DFT results

IrAgNiAl3 (P4mm)
functional: PBEsol
room-temperature resistivity: 10.1 uOhm cm

InKS2 (No. 166)
functional: r²SCAN+rVV10
theoretical E_gap: 2.56 eV

SiSn (Imm2)
functional: PBEsol
average volume per atom: 28.3 Å3/atom

Nb2Ta (No. 227)
functional: AM05
average volume per atom: 18.1 Å3/atom

Cu2O (red copper oxide) (No. 224)
functional: PBE+D3(BJ)
average volume per atom: 13.1 Å3/atom
observed: volume = 12.97 Å³/atom (diffraction)

zinc blende beryllium selenide, +2.4% [110] uniaxial strain
functional: GFN1-xTB (tight binding)
total energy per atom referenced to zero strain: 5.022 meV per atom
uniaxial tensile stress (negative in compression): 3.875 GPa

face-centered cubic palladium, +1.12% shear, axes [110] and [001]
functional: PBEsol
room-temperature resistivity: 8.3 uOhm cm
observed: unstrained Pd (Fm-3m): resistivity = 10.8 μΩ cm (293 K)

Ca4SeO3 (No. 221)
functional: PBEsol
remark: doubtful: the cell and its end members may not have kept one structure
formation energy referenced to the Fm-3m phases of CaO and CaSe: 382.9 meV per atom

gamma′-Co3Ta
functional: PBEsol
B0: 273 GPa

Nb2TaTiN4 (No. 99), in the HfTaNb2N4 lattice
functional: r2SCAN
average nearest-neighbor distance ⟨dNN⟩: 2.206 Å
average distance from the Ti site to its 6 nearest neighbors: 2.209 Å

AlB2-type titanium diboride, -2.4% [1-100] uniaxial strain
functional: PBEsol
average volume per atom: 8.2 Å3/atom
observed: unstrained TiB2 (P6/mmm): volume = 8.59 Å³/atom (diffraction)

MoGeSi (Fdd2)
functional: LDA
remark: doubtful
DOS within ~0.2 eV of EF: 0.244 states/eV per atom

AlB2-type tantalum diboride
functional: PBE
average volume per atom: 9.2 Å3/atom
observed: volume = 8.81 Å³/atom (diffraction)

B2 TiRu (No. 221)
functional: PW91
formation energy from the elements: -0.76 eV per atom
observed: formation enthalpy = -154 kJ/mol (calorimetry)

otavite (CdCO3) (R-3c)
functional: PBE+D3(BJ)
theoretical E_gap: 2.90 eV

zinc blende ZnTe, P = 1.5 GPa
functional: PBE+U
orientationally averaged effective hole mass (harmonic average): 0.213 m₀
observed: ZnTe (zinc blende, F-43m) at ambient pressure: hole mass = 0.6 m_e (single value)